Mg₂SeTe (No. 123) / PET-OMat-S (machine-learned potential) / volume per atom: 23.9 Å3/atom
Mg₄LaAg (No. 123) / HSE06 hybrid DFT / volume per atom: 24.0 Å3/atom
LaWN₃ (No. 11) / r2SCAN meta-GGA / volume per atom: 16.8 Å3/atom
GePTe₃ (No. 148), under biaxial strain of -1.5% in the (0001) plane / PET-OMAD-S+D3(BJ) (machine-learned potential) / volume per atom: 24.9 Å3/atom
Rb₂AcYTe₄ (No. 10) / TM / volume per atom: 39.5 Å3/atom
B1 InN / rSCAN / volume per atom: 12.6 Å3/atom; vs experimental value: InN (P63mc): volume 15.39 Å³/atom (diffraction)
Ca₂ZnNi₂ (No. 71), under biaxial strain of +1.6% in the (100) plane / DFT (PBEsol) / volume per atom: 18.7 Å3/atom
Lu₂RuNi₃ (No. 166), under biaxial strain of -2.4% in the (10-10) plane / HSE06 hybrid DFT / volume per atom: 14.8 Å3/atom
alpha-PbO2-type SnO₂ / LAK / volume per atom: 12.1 Å3/atom; vs experimental value: SnO2 (P42/mnm): volume 11.91 Å³/atom (diffraction)
ZnZrRh (P4/nmm) / HSE06 hybrid DFT / volume per atom: 16.4 Å3/atom
CdSnSiO₅ (No. 15) / DFT (PBEsol) / volume per atom: 12.2 Å3/atom
Ti₃Sn (No. 139) / r2SCAN+D3(BJ)-ATM / volume per atom: 17.7 Å3/atom
B20 NiSi (No. 198), under uniaxial strain of -2.4% in the [111] direction / HSE06 hybrid DFT / volume per atom: 11.0 Å3/atom; vs experimental value: unstrained NiSi (Pnma): volume 12.09 Å³/atom (diffraction)
InB₃P₃Sb (No. 156) / SevenNet-0 (machine-learned potential) / volume per atom: 16.1 Å3/atom
scheelite ScVO₄, under biaxial strain of -1% in the (110) plane / r2SCAN meta-GGA / volume per atom: 10.3 Å3/atom; vs experimental value: unstrained ScVO4 (I41/amd): volume 11.79 Å³/atom (296 K, diffraction)
Cs₂PdS₂ (No. 71) / HSE06 hybrid DFT / volume per atom: 29.4 Å3/atom
SrPdAuSi₂ (No. 119), under uniaxial strain of +2.4% in the [110] direction / HSE06 hybrid DFT / volume per atom: 19.3 Å3/atom
Ca₃MgCu₂ (No. 123), under biaxial strain of -1% in the (100) plane / BEEF-vdW / volume per atom: 25.8 Å3/atom
RbKSb₂S₄ (No. 5) / r2SCAN meta-GGA / volume per atom: 31.6 Å3/atom
Y₂Pd₂O₅ (No. 84) / SCAN+rVV10 / volume per atom: 12.3 Å3/atom
SrAg₃Si₂ (No. 191) / SevenNet-0 (machine-learned potential) / volume per atom: 20.9 Å3/atom
TiMoS₄ (No. 6) / GFN1-xTB (tight binding) (remark: doubtful: it relaxed to a cell whose proportions differ from the given one's by over 8%) / volume per atom: 17.4 Å3/atom
Sr₄ZnIn (No. 123) / DFT (PBEsol) / volume per atom: 36.9 Å3/atom
TaVSi₂Sb₂ (No. 99) / HSE06 hybrid DFT / volume per atom: 17.0 Å3/atom
CrB-type SrSi (No. 63) / HSE06 hybrid DFT / volume per atom: 27.6 Å3/atom; vs experimental value: volume 27.64 Å³/atom (diffraction)
SiTe₂ (No. 122) / DFT-LDA (remark: doubtful: it relaxed to a cell whose proportions differ from the given one's by over 8%) / volume per atom: 30.8 Å3/atom
BaLi₂AlS₄ (No. 23) / DFT (PBEsol) / volume per atom: 21.6 Å3/atom
Cs₅AgCl₄ (No. 139), under uniaxial strain of -1.6% in the [001] direction / PET-MAD-S 1.6 (machine-learned potential) / volume per atom: 43.7 Å3/atom
La4Cu3Zn (P4/mmm), at 8 GPa / HSE06 hybrid DFT / volume per atom: 22.5 Å3/atom
Ta2CoAl3 (R-3m), -0.5% uniaxial strain along [11-20] / TM / volume per atom: 14.4 Å3/atom
BaRu₂C₂ (No. 139) / BLYP / volume per atom: 17.5 Å3/atom
LiCd2GaO4 (I-42m) / DFT (PBEsol) / volume per atom: 13.4 Å3/atom